Calculated properties

formula	symmetry	theory	remark	formation enthalpy [eV atom⁻¹]	observed
CdI2-type SiS2	P-3m1	LDA	-	-0.75	SiS2 (Ibam): formation enthalpy -250 kJ/mol (298 K, thermochemical tables)
NbCoSn	P-62m	r2SCAN	-	-0.02	-
Ga2V6C	I4/mmm	PET-OMat-S (machine-learned potential)	-	-0.29	-
Ta4TiPt3	Cmmm	RPA@r2SCAN	-	-0.53	-
C8H6Se2	P2_1/c	r2SCAN+rVV10	-	0.11	-
Al2CoSO8	Cmmm	r2SCAN	-	-1.92	-
MoWY2Si2C	Cm	PBEsol	-	-0.63	-
ordered Cs0.25Rb0.25K0.5CaSb	I4mm	SevenNet-l3i5 (machine-learned potential)	-	-0.79	-
V2WTaS8	P3m1	LDA	doubtful: it includes the strain energy of another functional's geometry	-1.06	-
NbSb6O12	R-3	HSE06	doubtful: it includes the strain energy of another functional's geometry	-1.48	-
Lu2NiO4	Fmmm	r2SCAN	-	-2.80	-
SnCu2S2Se	Cmc2_1	BEEF-vdW	-	-0.34	-